Simulation summary

When a (11-20)-oriented surface of scandium thallium sulfide ScTlS<sub>2</sub> (P6<sub>3</sub>/mmc) (thickness t = 9.3 Å) is calculated with r2SCAN, the calculated smallest direct gap is 1.677 eV.

When a (11-20)-oriented surface of Ge<sub>5</sub>Si (P3m1) (8.1-Å-thick slab passivated with hydrogen) is calculated with HSE06@PBE, the calculated smallest direct gap is 1.828 eV.

We ran LAK on lithium nitride hydride (I4<sub>1</sub>/a) and found that its calculated smallest direct gap is 2.902 eV.

When a (11-20)-oriented surface of magnesium cadmium zinc oxide MgCdZnO<sub>3</sub> (P3m1) (thickness t = 10.1 Å) is calculated with PBEsol, the calculated smallest direct gap is 1.053 eV.

Measurements on bulk CuCl (F-43m) find a band gap of 3.4 eV (direct). We ran HSE06 on an ultrathin sheet of cuprous chloride (P4<sub>2</sub>/ncm) (1 monolayer) and found that its calculated smallest direct gap is 4.098 eV.

We ran HSE06 on the lithium copper hafnium selenide LiCuHf<sub>2</sub>Se<sub>5</sub> (Cmcm) and found that its calculated smallest direct gap is 1.094 eV.

When the sodium lutetium oxide NaLuO<sub>2</sub> (I4<sub>1</sub>/amd) is calculated with r2SCAN, the calculated smallest direct gap is 4.537 eV.

Measurements on bulk GaS (P63/mmc) find a smallest direct gap of 2.83 eV (single crystal, 298 K, E0 reflection peak at zone centre, possibly excitonic, same for both polarizations). When an ultrathin sheet of gallium(II) sulfide (P-6m2) (1 monolayer) is calculated with HSE06@PBE, the calculated smallest direct gap is 3.732 eV.

We ran PBEsol on a (110) film of HgTe (about 7 Å thick) and found that its calculated smallest direct gap is 0.686 eV.

When an ultrathin sheet of In<sub>2</sub>SeS (R3m) (1 monolayer) is calculated with LDA, the calculated smallest direct gap is 1.697 eV.

We ran PBE+D3 on a sheet of MgSn3O4 (Cm) (1 layer) and found that its calculated smallest direct gap is 0.328 eV.

We ran r2SCAN on the (11-20) surface of Sn2GeSi (P3m1) (8.4 Å film, hydrogen-capped) and found that its calculated smallest direct gap is 1.347 eV.

We ran PBEsol on a (010)-oriented surface of Ge<sub>4</sub>S<sub>2</sub>SeTe (Cm) (thickness t = 7.9 Å) and found that its calculated smallest direct gap is 0.819 eV.

We ran GLLB-SC on the (100) surface of CdZn2S2Se (Imm2) (7.9 Å film) and found that its calculated smallest direct gap is 3.404 eV.

Measurements on ZnS (P63mc) find a band gap of 3.85 eV (4H). We ran PBEsol on 4H-zinc(II) sulfide (P6<sub>3</sub>mc) and found that its calculated smallest direct gap is 2.122 eV.

Experimentally, bulk GeO2 (hexagonal, quartz type, P3121) has a band gap of 6.6 eV. When a (0001)-oriented surface of alpha-quartz germanium oxide (thickness t = 5.8 Å) is calculated with LDA, the calculated smallest direct gap is 1.856 eV.

We ran HSE06@PBE on a (110)-oriented surface of SnGeO<sub>4</sub> (I4<sub>1</sub>md) (thickness t = 9.4 Å) and found that its calculated smallest direct gap is 3.058 eV.

As measured, bulk Cs2SnCl6 (Fm-3m) has an optical gap of 4.53 eV (powder, diffuse reflectance). When a (111)-oriented surface of cesium hexachlorostannate(IV) (Fm-3m) (thickness t = 17.3 Å) is calculated with revPBE, the calculated smallest direct gap is 2.749 eV.

We ran HSE06@PBE on a (001)-oriented surface of zirconium(IV) sulfide (P2<sub>1</sub>/c) (thickness t = 9.3 Å) and found that its calculated smallest direct gap is 2.228 eV.

We ran PBEsol on the (001) surface of orthorhombic ZnSb (Pbca) (4.0 Å film) and found that its calculated smallest direct gap is 1.128 eV.

As measured, bulk K3Sb (α, P63/mmc) has a band gap of 1.1 eV. When a (0001)-oriented surface of hexagonal potassium antimonide (thickness t = 5.3 Å) is calculated with HSE06@PBE, the calculated smallest direct gap is 1.042 eV.

As measured, Sb2SeTe2 (R-3m) has a band gap of 0.34 eV (296 K, optical transmission). We ran HSE06@PBE on Sb2SeTe2 (R3m) and found that its calculated smallest direct gap is 0.243 eV.

We ran optB88-vdW on a (100)-oriented surface of indium aluminum arsenide In<sub>2</sub>AlAs<sub>3</sub> (I-4m2) (thickness t = 10.5 Å) and found that its calculated smallest direct gap is 0.955 eV.

Measurements on bulk Ga0.5In0.5P (alloy, F-43m) find a band gap of 1.9 eV (298 K, direct, random alloy (disordered Ga/In)). We ran HSE06@PBE on the (100) surface of InGaP2 (Pmn21) (8.0 Å film) and found that its calculated smallest direct gap is 2.036 eV.